Calculated properties

Compound, Space group, Case, Method, Remark, Result, measured
Pt4InSb, C2/m, -, PET-OMAD-S (machine-learned potential), without LO-TO splitting, maximum zone-center phonon frequency (no LO-TO splitting) 214 1/cm, -
Heusler TiRu2Al, -, -, LDA, -, cell parameter a 5.984 Å, -
monoclinic Ti3SeS2, Cm, "point defect Zr_{Ti} (next to 3 S and 3 Se), substituted fraction x = 1/18", PBEsol, -, density of states N(E) averaged over approximately E_F ± 0.4 eV 0.328 states/eV per atom, -
SnGe2, Imm2, "(010) surface, 19.3 Å film, hydrogen-capped", PET-OMat-S (machine-learned potential), -, γ (relative to bulk and molecular H2) 0.357 J m⁻², -
tetragonal Sc2ZnPb, P4/mmm, -, LDA, -, calculated VBM–CBM gap 0.0 eV, -
monoclinic Zn2SnGeN4, Pc, -, PBE, -, Voigt–Reuss–Hill shear modulus 76.78 GPa; VRH-averaged elastic modulus E 195.7 GPa, -
WMo3Te8, P-6m2, "neutral Te vacancy (site 2 of 4), 36-atom cell, from the pure elements", MACE-MPA-0 (machine-learned potential), doubtful: it includes the strain energy of another functional's geometry, defect formation enthalpy ΔH_f 2.0 eV, -
NiNb2S5, Cmcm, -, PBE+D3(BJ), -, cell parameter a 3.351 Å; b 11.88 Å; c-axis length 15.03 Å; theoretical density 4.494 g/cm³; avg. NN distance r_NN 2.333 Å; mean interlayer spacing ⟨d⟩ 5.939 Å, -
cubic perovskite KNiF3, Pm-3m, -, PBE+U, not the ground state, highest spin magnetic moment among all atomic sites 1.795 μB, "ordered moment 2.2 μB (perovskite, for Ni)"
monoclinic TaNbC, Cm, -, PBEsol, -, density of states N(E) averaged over approximately E_F ± 0.4 eV 0.428 states/eV per atom, -
trigonal NbMoSSe3, P3m1, "neutral point defect Mo_{Se} (site 1 of 3), supercell size: 24 atoms, reference: pure elements", rev-vdW-DF2, -, defect formation enthalpy ΔH_f 4.4 eV, -
tetragonal ZnAl2Se4, I-4, -, PBE0@PBE, -, calculated largest spacing between adjacent energy levels near the Fermi level 3.901 eV; calculated occupied-unoccupied gap 3.901 eV, "band gap 3.52 eV (13 K, optical energy gap)"
monoclinic VNbSe4, P2/m, -, PBE+D3(BJ), -, total magnetic moment per atom 0.2 μ_B/atom, -
monoclinic Ga2AlP2As(010), Cm, film 7.8 angstroms in thickness, PBE0@PBE, -, calculated VBM–CBM gap 2.6 eV, -
trigonal InGa2P2As, P3m1, -, PBEsol, -, Voigt–Reuss–Hill shear modulus 41.14 GPa; VRH-averaged elastic modulus E 103.7 GPa; elastic constant C11 132.6 GPa; elastic constant C12 44.02 GPa, -
Sb4S3Te3, -, "neutral S vacancy (3-fold site) in a sheet, 20-atom cell", PBE+D3(BJ), -, IP 4.9 eV, -
Mg2Cd2S2TeSe, Pm, -, PBEsol, -, hole effective mass m_h* harmonically averaged over directions 0.416 m_e; mixing energy relative to Cd4S2TeSe and Mg4S2TeSe in the Pm structure 1.308 meV per atom, -
VF2, P42/mnm, "(001) surface, 4.9 Å film", PBE+U, -, highest spin magnetic moment among all atomic sites 2.788 μB, -
orthorhombic PtSn4(001), Ccce, film 6.5 angstroms in thickness, PET-OMat-S (machine-learned potential), -, surface energy per unit area 0.5 J m⁻², -
cubic MgNi2Ga, Fm-3m, -, LDA, -, density of states N(E) averaged over approximately E_F ± 0.4 eV 0.573 states/eV per atom, -
B2O3, R-3c, "sheet, 2 layers", HSE06@PBE, -, IP 8.7 eV, -
β-GaSe, -, "atomically thin sheet, 1-layer-thick film", r²SCAN+D3(BJ), doubtful: it includes the strain energy of another functional's geometry, E_form -0.6 eV/atom, -
monoclinic VSnSe4, P2/m, "atomically thin sheet, number of layers: 2", r²SCAN, -, electron work function 5.8 eV, -
delta′-Ti2N, -, "neutral point defect Ti_{i}, 30-atom supercell", PBEsol, -, density of states N(E) averaged over approximately E_F ± 0.4 eV 0.555 states/eV per atom, -
cotunnite-type BaI2(001), -, film 5.4 angstroms in thickness, HSE06@PBE, -, IP 7.4 eV, -
trigonal In2AlSb3(11-20), P3m1, film 4.5 angstroms in thickness, PBEsol, -, electron affinity (EA) 3.8 eV, -
monoclinic GeSi2N4(010), P2_1/m, film 7.4 angstroms in thickness, rSCAN, -, IP 6.1 eV, -
face-centered cubic Ru, -, -, PBE, -, incompressibility 311 GPa, "Ru (P63/mmc): bulk modulus 314 GPa (single crystal, 295 K)"
hexagonal BN, P-6m2, "atomically thin sheet, 1-layer-thick film", rev-vdW-DF2, -, cleavage energy 0.4 J m⁻², -
monoclinic CoNiGeSi(001), P2_1/m, film 17.5 angstroms in thickness, r²SCAN, -, density of states N(E) averaged over approximately E_F ± 0.2 eV 0.400 states/eV per atom, -
monoclinic PtNiAg2Al6, Cm, "point defect Si_{Al} (next to 3 Ag, 6 Al, 1 Ni and 1 Pt), doped with 16.7% silicon", LDA, -, density of states N(E) averaged over approximately E_F ± 0.4 eV 0.265 states/eV per atom, -
rhombohedral ScAlN2, R-3m, "neutral point defect Al_{Sc}, supercell size: 28 atoms, reference: pure elements", AM05, doubtful: it includes the strain energy of another functional's geometry, defect formation enthalpy ΔH_f 1.7 eV, -